Calculated properties

[r2SCAN] Co3Sn2 (Pnma): atomic volume = 15.3 Å^3/atom
[r2SCAN+rVV10] orthorhombic MgAl2SiN4 (Pmn2_1, #31): atomic volume = 10.5 Å^3/atom
[r2SCAN] rhombohedral Rh2Zn5 (R-3m, #166): atomic volume = 13.7 Å^3/atom
[r2SCAN] half-Heusler ScAuSn (F-43m, #216): atomic volume = 22.5 Å^3/atom; vs experimental value: volume = 22.04 Å³/atom (diffraction)
[r2SCAN+rVV10] AgMg2InSe4 (Cm): atomic volume = 26.7 Å^3/atom
[r2SCAN+rVV10] orthorhombic Tl4SI2 (Pbam, #55): atomic volume = 36.8 Å^3/atom
[r2SCAN] monoclinic Nb2Se2S (P2_1/m, #11): atomic volume = 19.6 Å^3/atom
[r2SCAN+rVV10] monoclinic SrSi7N10 (Pc, #7): atomic volume = 11.7 Å^3/atom